rhombohedral TiTaC₂ [R3̄m], uniaxial [0001] strain of +2% / PET-OMat-S (machine-learned potential) / volume 11 Å³ per atom
Mo2S3Se [Pmm2] / MACE-MPA-0+D3(BJ) (machine-learned potential) / formation energy -0.9 eV per atom
tetragonal CuZr₂ / PET-OMat-S (machine-learned potential) / volume 19 Å³ per atom [measured: volume 19.33 Å³/atom (diffraction)]
hexagonal WSnS₄ [P6̄m2] / rev-vdW-DF2 / volume 20 Å³ per atom
orthorhombic B₂Al₃P₂As₃ [Imm2] / revPBE+D3(BJ) / lowest optical phonon at the zone centre (negative if imaginary) 66.30 cm⁻¹
CsYCdSe3 [Cmcm], +3.6% shear strain between [010] and [001] / GGA-PBEsol / mean distance to the nearest neighbour 2.815 Å / shortest distance from Cd to its first shell of neighbours 2.586 Å / longest distance from Cd to its first shell of neighbours 2.659 Å
trigonal WMoIr₃Al₇ [P312] / MACE-MPA-0 (machine-learned potential) (remark: without LO-TO splitting) / highest zone-center phonon frequency 283 cm⁻¹
monoclinic K₂Sn₂Se₅ [C2/c] / HSE06@PBE / theoretical smallest direct gap 1.782 eV
B2 MgAg [Pm-3m] / GGA-PBE (remark: without LO-TO splitting) / highest zone-center phonon frequency 210 cm⁻¹
monoclinic Hg₃S₂Se [C2] / PBE+D3 / theoretical band gap 0.9 eV
tetragonal Ta₂Ir₃Pt₃B₂ [P4mm], lattice parameters set to Hf₂Ir₃Pt₃B₂ values / GGA-PBE / theoretical band gap 0.0 eV
tetragonal RuFe₂Pt [P4/mmm], lattice parameters set to RuFe₂Ni values / GGA-PBE / mean distance to the nearest neighbour 2.506 Å / mean distance from the Pt site to its 14 nearest neighbours 2.710 Å